{"compound": "rhombohedral BiAlO₃", "space_group": "R3c", "system": "+1% biaxial strain in the (0001) plane", "method": "PBE0@PBE", "calculated band-gap energy [eV]": 4.86}
{"compound": "monoclinic YScInN₃", "space_group": "C2/m", "system": "+2.25% shear strain between [010] and [001]", "method": "DFT (PBEsol)", "calculated band-gap energy [eV]": 1.12}
{"compound": "HfZrO4", "space_group": "Pc", "method": "GW (G0W0@PBE)", "calculated band-gap energy [eV]": 5.42}
{"compound": "trigonal Ge₂SbAlTe₅", "space_group": "P3m1", "system": "+2% biaxial strain in the (0001) plane, other dimensions held", "method": "r2SCAN0", "calculated band-gap energy [eV]": 1.09}
{"compound": "Ca2Mg2OF6", "space_group": "Pmmn", "system": "+2% biaxial strain in the (001) plane, other dimensions held", "method": "HSE06@PBE", "calculated band-gap energy [eV]": 6.27}
{"compound": "CdZnSSe", "space_group": "R3m", "measured": "Cd0.5Zn0.5S0.5Se0.5 (wurtzite, P63mc): band gap 2.43 eV (film, 300 K, optical transmission)", "method": "HSE06 hybrid DFT", "calculated band-gap energy [eV]": 2.38}
{"compound": "cubic MoCrSe₆", "space_group": "Fm3̄m", "method": "DFT (PBE)", "calculated band-gap energy [eV]": 0.00}
{"compound": "cubic Co₂FeMg", "space_group": "Fm3̄m", "method": "DFT (PBE)", "calculated band-gap energy [eV]": 0.00}
{"compound": "monoclinic IrPt₂NiSi₄", "space_group": "Pm", "system": "+1% biaxial strain in the (010) plane", "method": "DFT (PBE)", "calculated band-gap energy [eV]": 0.00}
{"compound": "2H-SiC", "system": "+1.12% shear strain between [0001] and [1-100]", "measured": "unstrained SiC (2H, P63mc): band gap 3.2 eV", "method": "HSE06@PBE", "calculated band-gap energy [eV]": 3.20}
{"compound": "PbFCl-type ZrOS", "method": "GW (G0W0@PBE)", "calculated band-gap energy [eV]": 1.64}
{"compound": "tetragonal CaTiO₃", "system": "+2.25% uniaxial strain along [100]", "measured": "unstrained CaTiO3 (Pnma): band gap 3.5 eV (approximate value)", "method": "r2SCAN meta-GGA", "calculated band-gap energy [eV]": 2.62}
{"compound": "orthorhombic InAl₃Sb₄", "space_group": "Pmm2", "system": "-0.75% biaxial strain in the (100) plane", "method": "PBE+D3(BJ)", "calculated band-gap energy [eV]": 0.87}
{"compound": "monoclinic AlBP₂", "space_group": "C2/m", "system": "at 8 GPa", "method": "rev-vdW-DF2", "calculated band-gap energy [eV]": 0.00}
{"compound": "rhombohedral AuSbTe₂", "space_group": "R3m", "system": "-0.5% biaxial strain in the (0001) plane", "method": "DFT (PBE)", "calculated band-gap energy [eV]": 0.00}
{"compound": "tetragonal Li₂BrCl", "space_group": "P4/mmm", "method": "HSE06@PBE", "calculated band-gap energy [eV]": 6.82}